First-principles data

Q: What does hybrid DFT (HSE06) give for Y3SbTe2 [Immm] (remark: without LO-TO splitting)?
A: The maximum zone-center phonon frequency (no LO-TO splitting) is 187 cm⁻¹.

Task: estimate the hybrid DFT (HSE06) result for hexagonal yttrium disilicide (uniaxial [0001] strain of -0.8%) (remark: doubtful: differences from other cells or methods may come from unequal k-meshes, smearings or other settings; without LO-TO splitting).
Answer: maximum zone-center phonon frequency (no LO-TO splitting) 414 cm⁻¹

Q: What does PET-OMat-S (machine-learned potential) give for Nb2ZrC [Cmmm] (remark: without LO-TO splitting)?
A: The maximum zone-center phonon frequency (no LO-TO splitting) is 665 cm⁻¹.

Task: estimate the DFT (r2SCAN) result for Si4GeSn3 [P2] (+2.4% [001] uniaxial strain, lateral dimensions fixed) (remark: without LO-TO splitting).
Answer: maximum zone-center phonon frequency (no LO-TO splitting) 406 cm⁻¹

Task: estimate the vdW-DF-C09 result for RbCl2F [P4/mmm] (remark: without LO-TO splitting).
Answer: maximum zone-center phonon frequency (no LO-TO splitting) 433 cm⁻¹

Q: What does PET-MAD-S 1.6 (machine-learned potential) give for Al2W3Ti3C4 [P-3m1] (remark: without LO-TO splitting)?
A: The maximum zone-center phonon frequency (no LO-TO splitting) is 668 cm⁻¹.

Q: What does hybrid DFT (HSE06) give for orthorhombic IrV (+2.4% [010] uniaxial strain, lateral dimensions fixed) (remark: without LO-TO splitting)?
A: The maximum zone-center phonon frequency (no LO-TO splitting) is 381 cm⁻¹.

Q: What does DFT (r2SCAN) give for magnesium oxide (MgO) (uniaxial [111] strain of +1%) (remark: without LO-TO splitting)?
A: The maximum zone-center phonon frequency (no LO-TO splitting) is 400 cm⁻¹.
Experimentally, unstrained MgO (rocksalt, Fm-3m) has a highest zone-centre phonon of 396 cm⁻¹ (single crystal, 300 K, infrared spectroscopic ellipsometry).

Q: What does HISS give for InPd2Zr [Fm-3m] (remark: without LO-TO splitting)?
A: The maximum zone-center phonon frequency (no LO-TO splitting) is 172 cm⁻¹.

Task: estimate the hybrid DFT (HSE06) result for SnFeLa2 [R3m] (remark: not the ground state; doubtful: it relaxed to a cell whose proportions differ from the given one's by over 8%; without LO-TO splitting).
Answer: maximum zone-center phonon frequency (no LO-TO splitting) 199 cm⁻¹

Task: estimate the PET-OMat-S (machine-learned potential) result for Al3CuRh2 [P-3m1] (remark: without LO-TO splitting).
Answer: maximum zone-center phonon frequency (no LO-TO splitting) 308 cm⁻¹

Task: estimate the DFT (PBEsol) result for pyrargyrite (Ag3SbS3) [R3c] (remark: without LO-TO splitting).
Answer: maximum zone-center phonon frequency (no LO-TO splitting) 325 cm⁻¹
In experiments on it, the highest zone-centre phonon is 322 cm⁻¹ (powder, 77 K, infrared absorption).

Q: What does DFT (PBEsol) give for Zn4AgInLa6 [I4/mmm] (remark: without LO-TO splitting)?
A: The maximum zone-center phonon frequency (no LO-TO splitting) is 139 cm⁻¹.

Q: What does DFT (r2SCAN) give for Mg5SSe4 [Immm] (P = 4 GPa) (remark: without LO-TO splitting)?
A: The maximum zone-center phonon frequency (no LO-TO splitting) is 338 cm⁻¹.

Task: estimate the SevenNet-0 (machine-learned potential) result for Zn2Sr3Ba [P4mm] (uniaxial [001] strain of -1%) (remark: without LO-TO splitting).
Answer: maximum zone-center phonon frequency (no LO-TO splitting) 99 cm⁻¹

Task: estimate the PET-MAD-S 1.6 (machine-learned potential) result for Zr8AgAuIn2 [C2/m] (+3% biaxial strain in the (001) plane) (remark: without LO-TO splitting).
Answer: maximum zone-center phonon frequency (no LO-TO splitting) 203 cm⁻¹